DFT results

crystal & space group & system & measured & method & remark & result \\
\hline
ScRu$_{2}$Sb & Fm$\bar{3}$m & - & - & r2SCAN+rVV10 & - & surface energy γ of the lowest-energy face in its most stable termination 1.61 J/m2 \\
Y$_{2}$O$_{3}$ (yttrium oxide) & R$\bar{3}$ & - & - & an estimate of Ce³⁺'s light (PBEsol ΔSCF and a learned potential's force constants) & - & estimated Stokes shift of the Ce³⁺ emission 0.22 eV; estimated spectral width of each of the two luminescence bands of trivalent cerium at 300 K 200 meV \\
Sr$_{3}$Al$_{2}$O$_{6}$ (tristrontium aluminate) & I4/mmm & - & - & r2SCAN+rVV10 & - & equilibrium crystal shape (ECS) elongation 1; flatness of the Wulff construction 1.239; area fraction of the dominant facet family in the Wulff shape 37 %; weighted surface energy of the Wulff shape 1.10 J/m2; formation energy at a particle size of 5 nm -3.118 eV/atom; sphericity of the Wulff shape 0.89 \\
chalcopyrite copper aluminum ditelluride & - & (110) surface plane & - & r2SCAN+rVV10 & - & VBM depth below vacuum 5.19 eV \\
HoNiGa$_{2}$ & Cmcm & (010) surface plane, no spin & - & r2SCAN meta-GGA & - & work function 3.02 eV \\
SrLaN$_{2}$ & C2/m & - & - & HSE06 hybrid DFT & - & V/N 19.6 Å³ per atom \\
Sc$_{3}$SbS & C2/c & - & - & r2SCAN+rVV10 & - & equilibrium crystal shape (ECS) elongation 1.09; flatness of the Wulff construction 1.03; area fraction of the dominant facet family in the Wulff shape 30 %; weighted surface energy of the Wulff shape 1.08 J/m2; formation energy at a particle size of 5 nm -1.104 eV/atom; sphericity of the Wulff shape 0.92 \\
SiTe (silicon monotelluride) & Cmcm & - & - & optB86b-vdW & - & net magnetization 0.00 Bohr magnetons per atom \\
Sc2S3 & Fddd & - & - & r2SCAN meta-GGA & - & equilibrium crystal shape (ECS) elongation 1.06; flatness of the Wulff construction 1.12; area fraction of the dominant facet family in the Wulff shape 51 %; weighted surface energy of the Wulff shape 0.566 J/m2; formation energy at a particle size of 5 nm -2.089 eV/atom; sphericity of the Wulff shape 0.83 \\
HfPd$_{3}$ & Pm$\bar{3}$m & - & HfPd3 (P63/mmc): volume 15.57 Å³/atom (diffraction) & r2SCAN meta-GGA & - & V/N 15.8 Å³ per atom \\
Na$_{3}$Fe$_{5}$O$_{9}$ & C2/c & - & - & r2SCAN+rVV10 & - & incompressibility 96 GPa \\
Fe$_{5}$Al$_{4}$ & I4/mmm & (110) surface plane & - & r2SCAN meta-GGA & - & E$_{ad}$ of H using r²SCAN -0.14 eV; CH$_{3}$ adsorption energy (r2SCAN) 0.54 eV; ΔE(H*) − ΔE(CH$_{3}$*) computed with r2SCAN -0.69 eV \\
Zn$_{2}$Mn$_{2}$Nb$_{2}$O$_{9}$ & P$\bar{3}$c1 & - & - & HSE06 hybrid DFT & - & calculated E$_{g}$ 3.29 eV \\
Sc6Se5S & C2/m & (131) surface & - & r2SCAN meta-GGA & - & γ$_{surf}$ 0.59 J/m2 \\
Ca$_{3}$Ga$_{2}$P$_{4}$ & C2/c & - & - & r2SCAN+rVV10 & - & V/N 22.0 Å³ per atom \\
YCoC$_{2}$ & Amm2 & - & - & r2SCAN meta-GGA & - & V/N 11.9 Å³ per atom \\
Na$_{3}$VO$_{4}$ (sodium orthovanadate) & I$\bar{4}$2m & - & - & r2SCAN meta-GGA & - & elastic shear modulus 20.8 GPa; Young's modulus of elasticity 55.4 GPa \\
MnPd2 & Cmmm & (131) surface & - & RPBE & on (131), next to Mn and Pd & RPBE energy barrier for O$_{2}$ dissociation from the molecularly adsorbed state 0.087 eV; E$_{ads}$(dissociated O$_{2}$, adjacent fragments, RPBE) -2.81 eV \\
Ho$_{6}$Pd$_{2}$In & Immm & - & - & r2SCAN meta-GGA & - & density ρ 9.31 g/cm^3; energy relative to the most stable decomposition products 8 meV atom⁻¹; total density of states (TDOS) at E$_{F}$ 0.65 per eV per atom \\
double perovskite Ca$_{2}$ZnTeO$_{6}$ & - & - & - & a hybrid's calculation of manganese's light (HSE06 ΔSCF on r2SCAN+U's structure, scaled to measurement) & - & E$_{em}$(Mn²⁺) 1.886 eV \\
CaY5In3 & P63/mcm & (0001) surface & - & r2SCAN meta-GGA & - & γ$_{surf}$ 1.07 J/m2 \\
HfSe$_{2}$I$_{2}$ & C2/m & (001) surface plane & - & r2SCAN meta-GGA & - & γ$_{surf}$ 0.02 J/m2 \\
Ba$_{2}$BiFeS$_{5}$ & Pnma & - & band gap 1.28 eV (orthorhombic Pnma, powder, UV-vis-NIR absorption) & HSE06 hybrid DFT & - & calculated smallest direct gap 2.25 eV; calculated E$_{gap}$ with SO coupling 2.10 eV \\
Cd4Te3Se & Pmm2 & - & - & r2SCAN meta-GGA & - & calculated E$_{g}$ 0.98 eV \\